DFT results

SrPtSb [P-6m2] by r2SCAN => unit-cell parameter a 4.532 Å, unit-cell edge length c 4.540 Å, mass per unit volume 8.319 g cm⁻³, mean nearest-neighbour distance 2.899 Å; vs observed: a = 4.504, c = 4.507 Å (ordered AlB2 type)
Al3InP2SbAs [No. 38] by HSE06 => mass per unit volume 3.871 g cm⁻³, mean nearest-neighbour distance 2.468 Å, unit-cell parameter a 4.081 Å, lattice parameter b 8.240 Å, unit-cell edge length c 11.59 Å, mean As–neighbor distance (4 nearest neighbors) 2.519 Å
Zn6Pd3Ti2Zr [No. 44] by r2SCAN => mean Zr–neighbor distance (8 nearest neighbors) 2.779 Å
Nb2VC2 [No. 166] by r2SCAN => mass per unit volume 7.206 g cm⁻³, mean nearest-neighbour distance 2.144 Å, unit-cell parameter a 3.098 Å, unit-cell edge length c 21.68 Å, avg. NN distance at the V site (6 neighbors) 2.146 Å
AlIn3SbAs3 [No. 38] by LDA => lowest optical phonon frequency at Γ (imaginary shown as negative) 39.43 cm^-1
Al2NiTa [No. 123] by HISS => elastic Debye temperature θ_D 462.4 K
Sn2GeSi7 [No. 160] by HSE06 => conduction-band effective mass 0.28 m₀
AlGeSe [R-3m] by PET-OMat-S+D3(BJ) (machine-learned potential) => bulk modulus B_0 35 GPa
TaGe2 [No. 70] by r2SCAN => cell volume per atom 16.2 Å^3/atom; vs observed: TaGe2 (P6222): volume = 15.79 Å³/atom (diffraction)
Zn4Se3Te [No. 8] by PBEsol+D3 => cell volume per atom 23.1 Å^3/atom
Sn2InMg9 [No. 123] by SG4 => electronic density of states near the Fermi level (within about 0.4 eV) 0.386 states/eV per atom
AlCr2B [No. 194], +0.8% axial strain in the [11-20] direction by PBEsol (remark: without LO-TO splitting) => top zone-centre optical mode 730 cm^-1